{"formula": "intermetallic RhCo₂", "sg": "P-3m1, no. 164", "xc": "GGA-PBEsol", "lattice constant a [Å]": 2.568, "lattice constant c [Å]": 6.152, "density [g/cm³]": 10.44, "mean distance to the nearest neighbour [Å]": 2.467}
{"formula": "Ti₂W₂AlC₃ (titanium tungsten aluminum carbide)", "sg": "P3m1, no. 156", "case": "-2% [0001] uniaxial strain", "xc": "r²SCAN", "lattice constant a [Å]": 3.062, "lattice constant c [Å]": 23.24, "density [g/cm³]": 9.267, "mean distance to the nearest neighbour [Å]": 2.203, "shortest distance from C to its first shell of neighbours [Å]": 2.072, "longest distance from C to its first shell of neighbours [Å]": 2.216}
{"formula": "MnS (manganese sulfide)", "sg": "R-3m, no. 166", "case": "(0001)-plane biaxial strain: +2.4%", "xc": "GGA-PBEsol", "lattice constant a [Å]": 3.665, "lattice constant c [Å]": 8.460, "density [g/cm³]": 4.404, "mean distance to the nearest neighbour [Å]": 2.543, "shortest distance from S to its first shell of neighbours [Å]": 2.543, "longest distance from S to its first shell of neighbours [Å]": 2.543, "measured": "unstrained MnS (cubic): density 3.99 g/cm³ (298 K)"}
{"formula": "In₂GeSiO₇", "sg": "Cm, no. 8", "case": "(001)-plane biaxial strain: +1.5%", "xc": "r²SCAN", "lattice constant a [Å]": 6.757, "lattice constant b [Å]": 8.878, "lattice constant c [Å]": 4.776, "density [g/cm³]": 5.267, "mean distance to the nearest neighbour [Å]": 1.760, "shortest distance from O to its first shell of neighbours [Å]": 1.612}
{"formula": "CdCoTe₂ (cadmium cobalt telluride)", "sg": "R3m, no. 160", "xc": "GGA-PBEsol", "remark": "not the ground state", "lattice constant a [Å]": 4.228, "lattice constant c [Å]": 21.32, "density [g/cm³]": 6.439, "mean distance to the nearest neighbour [Å]": 2.548}
{"formula": "PbSiP₂", "sg": "P3m1, no. 156", "case": "(0001)-plane biaxial strain: +1.6%", "xc": "PBE+D3(BJ)", "lattice constant a [Å]": 3.780, "lattice constant c [Å]": 8.420, "density [g/cm³]": 4.737, "mean distance to the nearest neighbour [Å]": 2.359, "shortest distance from Pb to its first shell of neighbours [Å]": 2.645, "longest distance from Pb to its first shell of neighbours [Å]": 2.645}
{"formula": "K2CdF2I2", "sg": "P4/mmm", "xc": "r2SCAN+D3(BJ)", "lattice constant a [Å]": 4.640, "lattice constant c [Å]": 9.768, "density [g/cm³]": 3.809, "mean distance to the nearest neighbour [Å]": 2.644}
{"formula": "Al₂GaPAs₂", "sg": "Immm, no. 71", "case": "under 2 GPa", "xc": "GGA-PBEsol", "lattice constant a [Å]": 3.578, "lattice constant b [Å]": 5.152, "lattice constant c [Å]": 11.23, "density [g/cm³]": 4.885, "mean distance to the nearest neighbour [Å]": 2.534}
{"formula": "CoNiGeSi", "sg": "P2₁, no. 4", "xc": "GGA-PBEsol", "lattice constant a [Å]": 4.512, "lattice constant b [Å]": 4.533, "lattice constant c [Å]": 4.524, "density [g/cm³]": 7.837, "mean distance to the nearest neighbour [Å]": 2.341, "β of the conventional cell [°]": 90.79}
{"formula": "intermetallic PdNi", "sg": "C2/m, no. 12", "xc": "GGA-PBE", "lattice constant a [Å]": 8.922, "lattice constant b [Å]": 2.707, "lattice constant c [Å]": 4.511, "density [g/cm³]": 10.35, "mean distance to the nearest neighbour [Å]": 2.548, "β of the conventional cell [°]": 103.5}
{"formula": "ZnBi₂O₆ (zinc bismuth oxide)", "sg": "Pmn2₁, no. 31", "case": "-2.4% [010] uniaxial strain", "xc": "GGA-PBE", "lattice constant a [Å]": 7.996, "lattice constant b [Å]": 5.708, "lattice constant c [Å]": 5.476, "density [g/cm³]": 7.698, "mean distance to the nearest neighbour [Å]": 2.110, "shortest distance from Bi to its first shell of neighbours [Å]": 2.106}
{"formula": "CsCl-type PdLi", "xc": "GGA-PBEsol", "lattice constant a [Å]": 2.955, "density [g/cm³]": 7.293, "mean distance to the nearest neighbour [Å]": 2.559, "measured": "a = 2.986 Å (diffraction)"}